Computed values

A 2D form of zinc aluminum sulfide ZnAl2S4 was studied in PBE+D3, where its calculated E_g^dir equals 1.824 eV.
ordered In0.5Ga0.5P (space group P3m1) was studied in GW (G0W0 from PBE), where its calculated E_g^dir equals 1.315 eV. As measured, In0.5Ga0.5P (alloy, F-43m) has a band gap of 1.9 eV (295 K).
monoclinic HfO2 (space group P21/c) was studied in GW (G0W0 from PBE), where its calculated E_g^dir equals 5.757 eV. Experimentally, it has a smallest direct gap of 5.61 eV (monoclinic, powder, 300 K, diffuse reflectance).
Within r2SCANh, ordered Cd0.5Zn0.5S0.5Se0.5 (space group Pmm2) (+1.6% strain along the [001] axis, no transverse cell relaxation) is found to have a calculated E_g^dir of 1.881 eV. Experiment gives Cd0.5Zn0.5S0.5Se0.5 (wurtzite, P63mc) a band gap of 2.45 eV (film, 300 K, optical transmission).
Within r2SCANh, cubic CaTiO3 (space group Pm-3m) is found to have a calculated E_g^dir of 3.669 eV. Measurements on CaTiO3 (orthorhombic perovskite, Pnma) find a smallest direct gap of 3.5 eV (Gamma-Gamma, approximate).
ScGaBN3 (space group P3m1) was studied in B3LYP, where its calculated E_g^dir equals 3.959 eV.
the cesium lead tin selenide Cs4PbSnSe6 (space group Cm) ((001) biaxial strain, ε = +1%) was studied in HSE06@PBE, where its calculated E_g^dir equals 1.906 eV.
the lead tin oxide PbSnO3 (space group Amm2) ((010) biaxial strain, ε = +0.75%) was studied in PBE, where its calculated E_g^dir equals 1.758 eV. As measured, unstrained PbSnO3 (Fd-3m) has a band gap of 2.8 eV (powder, UV-vis diffuse reflectance).
Within LDA, layered hexagonal AlN (space group P63/mmc) is found to have a calculated E_g^dir of 3.278 eV. When AlN (F-43m) is measured, the smallest direct gap is 5.93 eV (film, spectroscopic ellipsometry).
Within GW (G0W0 from PBE), the strontium hafnium tin oxide Sr2HfSnO6 (space group Fm-3m) is found to have a calculated E_g^dir of 5.671 eV.
Within PBEsol+U, layered CoLiO2 (space group R-3m) is found to have a calculated E_g^dir of 2.535 eV.
MoSSe (space group P63mc) was studied in PBE+D3(BJ), where its calculated E_g^dir equals 1.594 eV.
ordered CuGa0.5Al0.5Te2 (space group I-4) ((001) biaxial strain, ε = +1%) was studied in r2SCAN, where its calculated E_g^dir equals 1.027 eV. Experimentally, CuGa0.5Al0.5Te2 (alloy, I-42d) has a band gap of 1.42 eV (nanostructure).
Within rSCAN, KH2PO3S (space group Cm) ((100) biaxial strain, ε = +1%) is found to have a calculated E_g^dir of 5.296 eV.
Mg2TiGeO6 (space group R3) was studied in PBE, where its calculated E_g^dir equals 3.369 eV.
GeSi3O8 (space group C2) (+2% biaxial strain in the (100) plane) was studied in PBEsol, where its calculated E_g^dir equals 4.933 eV.
the lanthanum zinc titanium oxide La2ZnTiO6 (space group Fm-3m) was studied in HSE06, where its calculated E_g^dir equals 4.595 eV. In experiments on La2ZnTiO6 (P21/c), the band gap is 3.9 eV (powder, diffuse reflectance).
ordered Sc0.6In0.2Al0.2N (space group I4mm) ((110) biaxial strain, ε = +3%) was studied in PBEsol, where its calculated E_g^dir equals 0.288 eV.
Within HSE06, rock-salt YN (space group Fm-3m) is found to have a calculated E_g^dir of 1.584 eV. As measured, it has a smallest direct gap of 1.45 eV (powder, optical absorption edge).
AsPN2Cl4 (space group Cm) (uniaxially strained by +4.5% along [010]) was studied in HSE06@PBE, where its calculated E_g^dir equals 4.422 eV.
Within PBE, Pb6S3SeTe2 (space group C2/m) (uniaxially strained by +0.8% along [100]) is found to have a calculated E_g^dir of 0.587 eV.
ordered Hf0.5Zr0.5O2 (space group P21/c) was studied in HSE06@PBE, where its calculated E_g^dir equals 5.703 eV.
PbBr2 (space group P42/mnm) was studied in PBE, where its calculated E_g^dir equals 2.723 eV. As measured, PbBr2 (Pnma) has an optical gap of 3.97 eV (8 K, polarized reflectance).
Within HSE06@PBE, the bismuth gallium oxide BiGaO3 (space group C2/m) is found to have a calculated E_g^dir of 2.781 eV.
ordered Hf0.25Zr0.75O2 (space group Amm2) ((001) biaxial strain, ε = +1.5%) was studied in HSE06@PBE, where its calculated E_g^dir equals 5.966 eV.
Within HSE06@PBE, Ga4PAs3 (space group P3m1) (at 6 GPa) is found to have a calculated E_g^dir of 1.547 eV. Experiment gives Ga4PAs3 (alloy, F-43m) a band gap of 1.72 eV (film, photoluminescence).
Within HSE06@PBE, Hf2GeSiO8 (space group Cmm2) (+1.8% shear strain between [001] and [100]) is found to have a calculated E_g^dir of 4.689 eV.
the tin zinc oxide SnZnO2 (space group P4mm) (at 3 GPa) was studied in HSEsol, where its calculated E_g^dir equals 2.341 eV.
GeSi2N4 (space group P21/m) (+3% shear, axes [010] and [100]) was studied in GFN1-xTB (tight binding), where its calculated E_g^dir equals 3.865 eV.
Within revPBE, ordered Na0.5Li0.5Ta0.5Nb0.5O3 (space group R3) ((11-20) biaxial strain, ε = -3%) is found to have a calculated E_g^dir of 3.030 eV.
Within GW (G0W0 from PBE), ordered In0.5Al0.5P0.5As0.5 (space group Pmm2) ((001) biaxial strain, ε = +1.2%) is found to have a calculated E_g^dir of 1.452 eV.
γ-TaNO (uniaxially strained by -1% along [010]) was studied in PBEsol, where its calculated E_g^dir equals 2.390 eV. Experiment gives unstrained TaNO (C2/m) a smallest direct gap of 2.59 eV (powder, optical).